Simulation summary

compound  space group  case  measured  theory  remark  result
rock-salt SnTe  Fm-3m  -  volume 31.11 Å³/atom (diffraction)  DFT-PBE  -  V/N 33.5 A^3/atom
HfSeTe  P-6m2  on the lattice of MoSeTe  -  revPBE  -  near-Fermi-level density of states (DOS, window half-width ≈ 0.2 eV) 0.706 states/eV per atom
NiPtTi2Si4  Pm  +1.6% biaxial strain in the (001) plane  -  DFT (r2SCAN)  -  near-Fermi-level density of states (DOS, window half-width ≈ 0.2 eV) 0.325 states/eV per atom
MgS  P63mc  -1.5% biaxial strain in the (11-20) plane  -  DFT-PBEsol  -  conduction-band effective mass 0.25 mₑ
CrPSe4  -  two-dimensional (2D) nanosheet  -  DFT-PBE  -  IP 5.26 eV
cubic BiRb3  -  -  a = 8.98 Å (powder, X-ray diffraction), density 4.27 g/cm³ (cubic, X-ray density)  DFT (r2SCAN)  -  unit cell dimension a 9.004 Å; crystallographic density Dx 4.235 g/cm3; nearest-neighbor distance averaged over all atoms 3.899 Å
Co3MgC2  P6422  -  -  DFT-PBE  -  V/N 9.5 A^3/atom
bcc Na  -  -  volume 39.49 Å³/atom (293 K, diffraction)  DFT (LDA)  -  V/N 33.4 A^3/atom
cubic Laves phase Fe2Lu  -  no spin  -  LDA (VWN)  doubtful: it includes the strain energy of another functional's geometry  relative energy vs. the run started from ferromagnetic order 72.17 meV per Fe atom
RbCsGeI6  F-43m  -  -  MACE-MPA-0 (machine-learned potential)  -  incompressibility 11 GPa
TiZrZn2O6  C2/m  -1% biaxial strain in the (001) plane  -  HSEsol  -  calculated electronic band gap 3.81 eV
InGa2AlSe6  R3  -  -  PBEsol+D3(BJ)  doubtful: it includes the strain energy of another functional's geometry  ΔEf -0.52 eV/atom
Zn2MgS2Se  Imm2  -  -  DFT (LDA)  -  calculated smallest direct gap 1.857 eV
Pb3MgO4  P4/mmm  -  -  DFT (r2SCAN)  doubtful: the cell is unstable against strain in DFT  elastic modulus C11 156.1 GPa; elastic modulus C12 56.26 GPa; elastic modulus C13 19.69 GPa; elastic modulus C33 17.63 GPa; elastic modulus C44 -8.50 GPa
ordered Mo0.5W0.5Co2  P-6m2  -  -  DFT (r2SCAN)  -  V/N 11.7 A^3/atom
Ca3In2P4  Pnnm  -  -  DFT-PBEsol  -  V/N 23.2 A^3/atom
AlGaS3  Cm  on the lattice of GaAlSe3  -  HSE06@PBE  -  calculated electronic band gap 1.24 eV
ordered Hg0.5Zn0.5Se  R3m  -  -  DFT (LDA)  without LO-TO splitting  highest-frequency Γ mode without LO–TO splitting 217 cm⁻¹
VTi3HfN5  Cm  -  -  DFT (r2SCAN)  -  ΔEf -1.82 eV/atom
SnCrKO4  Cc  -  -  PBE+U  -  ΔEf -1.91 eV/atom
AlVS4  -  sheet  -  DFT-PBEsol  -  ΔEf -0.80 eV/atom
ordered NiSi0.25Ge0.75  Pmn21  -  -  WC  -  near-Fermi-level density of states (DOS, window half-width ≈ 0.4 eV) 0.313 states/eV per atom
L12 SnPt3  Pm-3m  at 2 GPa  -  DFT-PBEsol  -  calculated electronic band gap 0.00 eV
ordered MgS0.5Se0.5  P4/mmm  +0.75% uniaxial strain along [110]  -  DFT (r2SCAN)  -  min. optical phonon freq. at Γ (imag. as negative) 101.3 cm⁻¹